Computed values

Formula	Space group	Case	measured	Method	Remark	Result
triiron aluminide	Fm-3m	ε_biax = -2% in the (111) plane	-	PBEsol	-	orbital moment of the most magnetic element 0.048 μB; energy relative to the unstrained cell 13.21 meV/atom; mean in-plane stress, positive in tension -9.295 GPa
Zn₃Bi₂S₂Cl₈	C2/m	-	-	r2SCAN+D3(BJ)	-	volume 24 Å³/atom
CuAgGe₄N₆	Amm2	-	-	rev-vdW-DF2	-	density of states within about 0.4 eV of the Fermi level 0.403 states/eV per atom
BaSBr	C2/m	-	-	PBEsol	doubtful: two programs disagree under PBEsol	hole mass (harmonic mean over directions) 2.701 m_e
6H-zinc(II) sulfide	P6₃mc	-	ZnS (16-layer polytype, P63mc): volume = 19.78 Å³/atom (diffraction)	PBEsol	-	volume 19 Å³/atom
Mg₄SSe₂Te	C222	+1.6% strain along [001], no Poisson relaxation	-	r2SCAN	-	mean distance to the nearest neighbour 2.552 Å; shortest distance from S to its first shell of neighbours 2.484 Å; longest distance from S to its first shell of neighbours 2.488 Å
RuTi₂O₆	P312	-	-	BLYP	-	net moment 0.2 μB/atom
Ba₄O₃	R-3m	at p = 4 GPa	-	r2SCAN	-	computed band gap 0.0 eV